Calculated properties

| Formula | Symmetry | System | Theory | Remark | Result | measured |
|---|---|---|---|---|---|---|
| L12 Ni3Fe | Pm-3m | Ta substituting for Ni, 1 in 24 | HSE06 | doubtful: it includes the strain energy of another functional's geometry | ΔE_sub 1.5 eV | - |
| ordered Ta0.5Nb0.5MoS4 | No. 25 | Fe atom occupying a Nb lattice site, 1 out of 4 | BEEF-vdW | - | DOS near E_F (about ±0.4 eV) 0.267 states/eV per atom | - |
| SrMg2AuGa | I4mm | Ca substituting for Mg, 1 in 10 | PBEsol | - | ΔE_sub 0.2 eV | - |
| BaSrSH2 | No. 12 | - | HSE06 | doubtful: it includes the strain energy of another functional's geometry | ΔH_mix relative to Ba2SH2 (P-3m1) and Sr2SH2 (P-3m1) 11.76 meV atom⁻¹ | - |
| InVO4 | I41/a | - | BEEF-vdW | - | mean atomic volume 12 Å^3/atom | InVO4 (Cmcm): volume 13.53 Å³/atom (diffraction) |
| (010)-oriented MgCu2SiSe3Te surface | No. 8 | thickness t = 4.1 Å | HSE06 | - | mean nearest-neighbour (NN) spacing 2.400 Å; height difference between the highest and lowest nuclei in the film 3.652 Å; smallest interatomic separation 2.335 Å | - |
| Ba3ScFe2O9 | P-3m1 | neutral Sc-on-Ba antisite (site 2 of 2), 30-atom cell, from the pure elements | PBEsol | - | formation enthalpy -1.2 eV | - |
| (11-20)-oriented Mg2NiO3 surface | No. 164 | thickness t = 4.5 Å | MACE-MPA-0 (machine-learned potential) | - | specific surface energy 2.0 J/m^2 | - |
| BaTaO3 | No. 221 | - | r²SCAN | - | computed energy gap 0.0 eV | - |
| ordered HfZr0.5Ti0.5N | No. 38 | - | PBEsol | - | DOS near E_F (about ±0.4 eV) 0.475 states/eV per atom | - |
| PdCu3Au | Cm | - | LDA | doubtful: it includes the strain energy of another functional's geometry | ΔH_mix relative to PdCu4 (I4/m) and PdAu4 (I4/m) -13.10 meV atom⁻¹ | - |
| Ca2AgZn4Ge3 | No. 115 | neutral Ag on the Zn site (site 3 of 3), 30 atoms/cell | r2SCAN+D3(BJ)-ATM | - | DOS near E_F (about ±0.4 eV) 0.256 states/eV per atom | - |